ZnSc3N(100) surface (Pm-3m) / r2SCAN / surface energy: 1.46 J m⁻²
Zr3N4 (Pnma) / HSE06 / E_f: -1.69 eV atom⁻¹
SrRb6F8 (Fm-3m) / r2SCAN / E_f: -3.12 eV atom⁻¹
anti-bixbyite trimagnesium dinitride, temperature: 300 / r2SCAN / c-axis κ_lat at room temperature from first-principles Boltzmann transport (r²SCAN): 14.47 W/mK
scandium oxysulphide (Sc2O2S) (P-3m1) / DD-r2SCANH / Eg^dir − Eg (DD-r2SCANH): 0.79 eV
RuReB2 (P-6m2) / r2SCAN / E_f: -0.29 eV atom⁻¹
Zn2HgTe3 (Imm2), wavelength: 670, thickness: 2500, diameter: 30, bias: 5, gap: HSE06, bands: hse06 / AMSET (on HSE06's bands) / μe in the photodiode: 732.6 cm² V⁻¹ s⁻¹ / photodiode hole mobility μh: 58.4 cm² V⁻¹ s⁻¹
Sn2GeTeSe2 (Pnma) / r2SCAN+rVV10 / calculated density: 5.93 g/cm3 / cohesion energy: 3.46 eV atom⁻¹
strontium tellurite (SrTeO3) (Pbcn) / r2SCANh / V/N: 19.2 Å3/atom; vs measured: SrTeO3 (C2): volume = 17.89 Å³/atom (295 K, diffraction)
La2AsBr2 (R-3m) / vdW-DF3-opt2 / E_f: -1.82 eV atom⁻¹
TcReSe2S2(012) surface (P-1) / r2SCAN+rVV10 / surface energy: 0.66 J m⁻²
Al5Cu4Ni(40-1) surface (C2/m), no spin / r2SCAN / surface energy: 1.65 J m⁻²
ordered W0.75Mo0.25Os (Pmm2) / r2SCAN / shear modulus: 118 GPa / elastic modulus: 319 GPa
Mn5Zn3O8 (P1) / r2SCAN+U / bulk modulus B: 130 GPa
BeSi3As2 (I-4m2) / r2SCAN / r2SCAN high-frequency relative permittivity: 10.93
Nb5ZrC5 (C2/m) / r2SCAN / relative spread of the superconducting gap Δk across the Fermi surface in r2SCAN: 75 % / clean-limit coherence length (r2SCAN): 245 nm / London magnetic penetration depth of the defect-free crystal from r2SCAN: 68 nm / r2SCAN-calculated λ × mean-squared phonon energy: 833 meV² / logarithmic average phonon frequency ω_log in r2SCAN: 29.7 meV
Mg2GeP2Se (I-4m2) / r2SCAN+rVV10 / calculated density: 3.14 g/cm3 / E_hull (compound itself excluded from the hull): 79 meV atom⁻¹ / cohesion energy: 3.59 eV atom⁻¹
germanium(II) selenide (GeSe) (R-3m) / HSE06, on the structure from r2SCAN+D4 / optical dielectric constant ε∞ calculated with HSE06: 14.08
Li6LaAs3 (R-3m), temperature: 900, bands: hse06, carriers: electrons, doping: 19 / perturbation theory (r2SCAN) / electronic dielectric constant supplied to AMSET: 9.7
BiKO2 (C2/c) / the Bethe-Salpeter equation for an X-ray absorption spectrum (on r2SCAN's bands) / BSE absorption cross-section at the first O K-edge peak: 2.29 Mb
La6MoO12 (R-3) / HSE06 / V/N: 15.9 Å3/atom
titanite-type CaGe2O5 (C2/c) / r2SCAN+rVV10 / V/N: 11.3 Å3/atom; vs measured: CaGe2O5 (P1): volume = 11.28 Å³/atom (diffraction)
titanium(IV) oxide (TiO2) (C2/m), temperature: 300 / Boltzmann equation in r2SCAN / mean κ_lat at room temperature obtained by solving the phonon Boltzmann equation with r2SCAN force constants: 7.06 W/mK / κ_lat along the lowest-conductivity axis (T = 300 K, r²SCAN): 3.53 W/mK / ratio of the largest to the smallest principal lattice thermal conductivity at room temperature calculated with r2SCAN: 2.8 / mode-averaged phonon linewidth normalized by frequency at room temperature with the r2SCAN meta-GGA: 2.8 % / fractional contribution of intermode tunnelling to κph at room temperature from the phonon Boltzmann equation in r2SCAN: 9.27 %; vs measured: TiO2 (rutile, P42/mnm): thermal conductivity = 6.69 W/(m K)
hexagonal antiperovskite Ba3SbN (P63/mmc) / r2SCAN+rVV10 / shear modulus: 16 GPa / elastic modulus: 42 GPa
vanadium dioxide fluoride (VO2F) (Pmma) / r2SCAN+U / V/N: 14.6 Å3/atom
NaTlO2 (I-42d) / r2SCAN+rVV10 / calculated density: 6.99 g/cm3 / E_hull (compound itself excluded from the hull): 143 meV atom⁻¹ / cohesion energy: 3.42 eV atom⁻¹
Pd5Mg3Li13Ge5Te3 (R3m) / r2SCAN+rVV10 / magnetic moment per atom: 0.00 μ_B/atom
KLaCu2B2S6 (P1) / HSE06 (remark: without LO-TO splitting) / top zone-centre optical mode: 868 1/cm
Nb6GeSb (Pm-3) / r2SCAN / V/N: 17.8 Å3/atom
TaAgCs2Te4(100) surface (C2) / r2SCAN+rVV10 / surface energy: 0.28 J m⁻²
Nb6Bi (P4/nmm) / PBEsol / logarithmic average phonon frequency ω_log with spin-orbit coupling: 13.1 meV / London magnetic penetration depth of the defect-free crystal with spin-orbit coupling (SOC): 55 nm / intrinsic coherence length ξ0 (SOC included): 26 nm / superconducting gap variation over the Fermi surface with SOC: 28 % / λep⟨(ħω)²⟩ including spin–orbit effects: 287 meV²
tungstia (WO3) (P6) / r2SCAN+U / bulk modulus B: 49 GPa; vs measured: WO3 (P21/c): bulk modulus = 27 GPa